orthorhombic TiW₃N₄ (Imm2), neutral interstitial N, 32-atom supercell, referenced to the pure elements
functional: PET-OMat-S (machine-learned potential)
defect formation enthalpy ΔH_f: 3.96 eV

orthorhombic red lead(100) surface (Pbam), 10.2 Å thick film
functional: r2SCAN
theoretical bandgap energy: 1.69 eV
measured: bulk Pb3O4 (P42/mbc): band gap 2.1 eV (powder, optical)

trigonal Ru₂BiO₆ (P3̄1m), neutral Ru monovacancy, 27-atom supercell, referenced to the pure elements
functional: r2SCAN
defect formation enthalpy ΔH_f: 3.63 eV

tetragonal ScRh₂CoB (P4/mmm), neutral antisite Sc on the Co sublattice, 30-atom supercell, referenced to the pure elements
functional: HSE06
remark: doubtful: it includes the strain energy of another functional's geometry
defect formation enthalpy ΔH_f: 1.10 eV

orthorhombic BaPdZnSb₂ (Cmme), P substitutional on Sb (4-fold site), 1 of 12 replaced
functional: HSE06
energy of substitution: 0.50 eV

MgAg5Bi2Se8 (P-42m), middle pair
functional: r2SCAN
electronic DOS in a window of about ±0.4 eV centered on the Fermi energy: 0.521 states/eV per atom
defect–defect interaction energy (negative if attractive): -0.002 eV

orthorhombic Ba₆Mg₂In(001) surface (Fmmm), 9.1 Å thick film
functional: vdW-DF
workfunction: 1.19 eV

La2Co2Si (R-3m), Mn substituting for Co, 1 in 14
functional: r2SCAN
lattice constant a: 3.977 Å
lattice constant c: 25.47 Å
average bond length at the dopant site (10 nearest neighbors): 2.673 Å
relative variation of the volume per atom: -0.075 %